rhombohedral GaSbO3 (R3m)
functional: r2SCAN+rVV10
net magnetic moment μ: 0.00 Bohr magnetons per atom

cubic thallium hydroxide (P2_13)
functional: r2SCAN+rVV10
E_hull (compound itself excluded from the hull): -1 meV per atom

tetragonal YReC (P4_2/mmc)
functional: r2SCAN+rVV10, from the optical spectrum
free-carrier plasma frequency ωp: 4.12 eV

Li2SrNb2O7 (Cmcm)
functional: DFT-HSE06
ΔHf: -2.77 eV/atom

monoclinic NaBiO2 (C2/c)
functional: r2SCAN+rVV10
ΔHf: -1.52 eV/atom

monoclinic TiSn6F16 (C2/c)
functional: DFT-r2SCAN
optical dielectric constant: 3.28

cubic Sc3ZnC (Pm-3m)
functional: r2SCAN, from the optical spectrum
free-carrier plasma frequency ωp: 2.38 eV

Pt5SnSi (P4/mmm)
functional: DFT-r2SCAN
r2SCAN square-wire resistivity ρ (w = 8 nm, T = 300 K): 41.9 μΩ-cm

monoclinic AcBiO2Se (Cm)
functional: DFT-r2SCAN
εs: 54.5

rhombohedral HgTi2Si2N5 (R-3m), wavelength: 633, thickness: 10
functional: PBEsol, from the optical spectrum
free-carrier plasma frequency ωp: 4.23 eV

monoclinic Zn2(NO3)Cl3 (C2)
functional: r2SCAN+rVV10
bulk modulus K: 13 GPa

rhombohedral Tl4CaO3 (R-3m)
functional: a calculation of effective masses (r2SCAN on HSE06's structure, without spin-orbit coupling)
mean hole effective mass mh*: 0.65 m_e
m*_DOS,e: 1.31 m_e
m*e along the lightest axis: 0.19 m_e
maximum directional electron effective mass: 40.09 m_e
interband spacing to the next-higher band at the electron band edge: 0.95 eV
valence-band DOS effective mass: 2.83 m_e

trigonal Tl2SnF6 (P-3m1)
functional: r2SCAN+rVV10
mean atomic volume: 16.3 A^3/atom

rhombohedral TlScS2 (R-3m)
functional: r2SCAN, of the electrons alone, at long wavelengths
refractive index n: 2.799
Δn: 0.153

trigonal Li2ZnSe2 (P3m1)
functional: DFT-r2SCAN
mean atomic volume: 19.1 A^3/atom

tetragonal Na2BaSnS4 (I-42d)
functional: DFT-HSE06
calculated energy band gap: 2.88 eV
experimental value: band gap 3.27 eV (powder)